DFT results

LiBrF4 (I-4); HSEsol; theoretical width of the largest electronic gap close to EF 5.338 eV; theoretical HOMO-LUMO energy gap ΔEHL 5.338 eV
K2NaCuF6 (Fm-3m), Hg substituting for Cu, 1 in 4; optB88-vdW; theoretical width of the largest electronic gap close to EF 3.799 eV; theoretical HOMO-LUMO energy gap ΔEHL 0.000 eV
AgCd2TlS4 (I-42m), Te substituting for S, 1 in 16; HSE06 (remark: doubtful); theoretical width of the largest electronic gap close to EF 1.060 eV
TiSn₄S₅Se₅, S_Se⁰ (site 5 of 5) in a sheet, 30-atom cell; LDA; theoretical width of the largest electronic gap close to EF 0.262 eV; theoretical HOMO-LUMO energy gap ΔEHL 0.262 eV
Ba₄Nb₂O₉ (P6₃/m); GW (G0W0 from HSE06); theoretical width of the largest electronic gap close to EF 5.788 eV; theoretical HOMO-LUMO energy gap ΔEHL 5.788 eV
Hf2Zr2S5Se3 (P3m1), P substituting for S (site 5 of 5), 1 in 15; r2SCAN+D3(BJ) (remark: doubtful); theoretical width of the largest electronic gap close to EF 0.627 eV
TiS3 (P21/m), Mo substituting for Ti, 1 in 8; HSE06+D3(BJ); theoretical width of the largest electronic gap close to EF 0.858 eV; theoretical HOMO-LUMO energy gap ΔEHL 0.858 eV [experiment: undoped TiS3 (P21/m): band gap 0.9 eV (77 K, photocurrent spectroscopy)]
NaScIn₂Cl₆ (R3), V_In⁰ (site 1 of 2), 30-atom cell; GW (G0W0 from r2SCAN); theoretical width of the largest electronic gap close to EF 2.488 eV; theoretical HOMO-LUMO energy gap ΔEHL 1.858 eV
Pb₆S₂SeTe₃ (C2); RS-DDH; theoretical width of the largest electronic gap close to EF 0.777 eV; theoretical HOMO-LUMO energy gap ΔEHL 0.777 eV
B5N3PAs (Imm2), Se substituting for P, 1 in 5; AK13 (remark: doubtful); theoretical width of the largest electronic gap close to EF 1.205 eV
NaAgN₂O₄ (Fdd2), V_N⁰ (site 2 of 2), 32-atom cell; HSE06; theoretical width of the largest electronic gap close to EF 2.522 eV; theoretical HOMO-LUMO energy gap ΔEHL 2.522 eV; net μ_spin per cell 1 μ_B; maximum spin magnetic moment on a single atom 0.437 μ_B
In₂Ga₄Te₅Se, Se_Te⁰ (site 5 of 5) in a sheet, 36-atom cell; HSEsol; theoretical width of the largest electronic gap close to EF 2.099 eV; theoretical HOMO-LUMO energy gap ΔEHL 2.099 eV